Computed values

Crystal & Space group & System & Theory & Result & expt. \\
\hline
Fe$_{2}$Rb$_{3}$Se$_{4}$ & #62 & - & r²SCAN+rVV10 & cell volume per atom 30 Å³/atom & volume = 30.38 Å³/atom (294 K, diffraction) \\
MoN$_{2}$Y & #62 & - & DFT-r2SCAN & Bader partial charge averaged over Y sites 1.96 e; Bader partial charge averaged over Mo sites 1.33 e; Bader partial charge averaged over N sites -1.64 e & - \\
Au$_{2}$InPd$_{6}$ & #12 & - & DFT-r2SCAN & R(450 nm) 57 %; R(550 nm) 62 %; R(633 nm) 65 %; R(650 nm) 65 % & - \\
Ga$_{3}$Hf$_{2}$ & #83 & - & DFT-r2SCAN & ratio of absorption cross-section to particle volume for a small sphere suspended in water at wavelengths of 400 to 700 nm 11 μm²/μm³; ratio of absorption cross-section to particle volume for a small sphere suspended in water at wavelengths of 700 to 1350 nm 5.2 μm²/μm³ & - \\
CuMgV$_{2}$O$_{7}$ & P2/c, monoclinic & - & DFT-r2SCAN & effective mass of electrons along the crystallographic c axis 4.9 m_e; electron effective mass along b 28 m_e & - \\
InMg$_{2}$Pd & #194 & - & DFT-r2SCAN & ε$_{2}$^inter(3 eV) 13; ε$_{2}$^inter(5 eV) 3.7 & - \\
La$_{6}$PdSe$_{5}$ & #12 & - & r²SCAN+rVV10 & shortest La–Pd bond length 3.00 Å; shortest La–Se bond length 3.04 Å & - \\
In$_{6}$IrSb$_{2}$ & #189 & antimony-121 Mössbauer spectra & r²SCAN+rVV10 & chemical isomer shift of antimony with respect to InSb -1.50 mm/s; Sb quadrupole interaction eQV_zz 2.65 mm/s; principal EFG component V$_{zz}$ at the Sb site -6.03 ×10²¹ V/m²; asymmetry parameter of the electric field gradient at Sb 0.00 & - \\
I$_{6}$K$_{2}$O$_{18}$Zr & #148 & - & DFT-r2SCAN & cell volume per atom 16 Å³/atom & - \\
BCaNiPt$_{3}$ & #65 & - & DFT-r2SCAN & Ca 3d projected DOS at the Fermi level (states/eV per Ca atom) 0.14; Ni 3d projected DOS at the Fermi level (states/eV per Ni atom) 1.14; Pt 5d projected DOS at the Fermi level (states/eV per Pt atom) 0.29; B 2p projected DOS at the Fermi level (states/eV per B atom) 0.23 & - \\
Ca$_{2}$CuPt$_{3}$ & #194 & - & DFT-r2SCAN & enthalpy of formation -0.9 eV atom⁻¹ & - \\
O$_{6}$Rb$_{3}$Tb$_{2}$Y & #12 & - & r²SCAN shifted to the HSE06 gap & refractive index extrapolated to infinite wavelength 1.83; ε$_{∞}$ 3.35; real refractive index (589 nm) 1.86; long-wavelength birefringence 0.063; birefringence at 589 nm 0.067; ν$_{d}$ 41 & - \\